Calculated properties

CdGaGeH (P3m1) was studied in DFT-PBE, where its E_f equals 0.27 eV per atom. Au₄InSb (R3, #146) was studied in PET-OMAD-S (machine-learned potential), where its E_f equals -0.04 eV per atom. Within DFT-r2SCAN, TiMoCN (P3m1, #156) is found to have an E_f of -0.69 eV per atom. Within DFT-PBEsol, B₃PAsSb (P3m1, #156) is found to have an E_f of 0.08 eV per atom. In₂Al₂GaN₅ (C2, #5) was studied in DFT-PBE, where its E_f equals -0.70 eV per atom. Within DFT-r2SCAN, NbZr₂Al₃N₆ (P3m1, #156) is found to have an E_f of -1.40 eV per atom. Within DFT (LDA), AlGaB₂P₄ (P4̄2m, #111) is found to have an E_f of -0.26 eV per atom. RuCoNiSi6 (I4mm) was studied in DFT (LDA) (remark: doubtful: it includes the strain energy of another functional's geometry), where its E_f equals -0.47 eV per atom. Within DFT-PBEsol, YB6 (Pm-3m) is found to have an E_f of -0.40 eV per atom. Within DFT (LDA), manganese disilicide (Fm3̄m, #225) (remark: doubtful) is found to have an E_f of -0.12 eV per atom. CdSn₃O₄ (P4/mmm, #123) was studied in DFT-PBEsol (remark: doubtful: it includes the strain energy of another functional's geometry), where its E_f equals -1.01 eV per atom. Within LAK, La₃AgAu₂O₆ (C2/m, #12) (remark: doubtful: it includes the strain energy of another functional's geometry) is found to have an E_f of -2.54 eV per atom. Co₂GeSi (Pmn2₁, #31) was studied in DFT-PBE, where its E_f equals -0.35 eV per atom. KNaNiF₄ (I4mm, #107) was studied in DFT-PBEsol, where its E_f equals -2.25 eV per atom. Sr₂MgB₂Se₆ (C2/m, #12) was studied in SevenNet-l3i5 (machine-learned potential), where its E_f equals -0.97 eV per atom. Ge3Si (P3m1) was studied in PET-OMAD-S (machine-learned potential), where its E_f equals 0.01 eV per atom. In the lab, PtNi (P4/mmm) shows a formation enthalpy of -19 kJ/mol (298 K, calorimetry). Within WC, PtNi (R-3m) (remark: doubtful: it includes the strain energy of another functional's geometry) is found to have an E_f of -0.03 eV per atom. Within rVV10, ScYAl2N4 (P-42m) (remark: doubtful: it includes the strain energy of another functional's geometry) is found to have an E_f of -1.39 eV per atom. InGaSe₂ (R3m, #160) was studied in PBE+D3(BJ), where its E_f equals -0.49 eV per atom. In₃PAsSb (Cm, #8) was studied in PBE+D4, where its E_f equals -0.13 eV per atom. AgLi₃Se₂ (R3̄m, #166) was studied in DFT-r2SCAN, where its E_f equals -0.88 eV per atom. TiAuAg₂ (P4/mmm, #123) was studied in DFT-PBE (remark: doubtful: it includes the strain energy of another functional's geometry), where its E_f equals 0.03 eV per atom. Within DFT-PBE, a sheet of indium(I) iodide is found to have an E_f of -0.55 eV per atom. Within PW91, WS3 (P4/ncc) (remark: doubtful: it includes the strain energy of another functional's geometry) is found to have an E_f of -0.32 eV per atom. Within DFT-PBEsol, Hg₂Mn₄Se₅Te (P3m1, #156) is found to have an E_f of -0.15 eV per atom. Within DFT-PBE, InBPSb (P3m1, #156) is found to have an E_f of 0.10 eV per atom. B2NSb (P-6m2) was studied in rev-vdW-DF2, where its E_f equals 1.59 eV per atom. Pb₂CdI₆ (P3m1, #156) was studied in PBEsol+D3, where its E_f equals -1.15 eV per atom. Within DFT-PBEsol, ScAlN2 (P4/mmm) is found to have an E_f of -1.59 eV per atom. Within SevenNet-l3i5 (machine-learned potential), Zn₂PCl (P6̄m2, #187) is found to have an E_f of -0.23 eV per atom. Eu₂Zn₅Al (Cmcm, #63) was studied in PBE+U, where its E_f equals -0.23 eV per atom. Within DFT (LDA), Sr₂HfSnO₆ (I4/m, #87) is found to have an E_f of -3.35 eV per atom.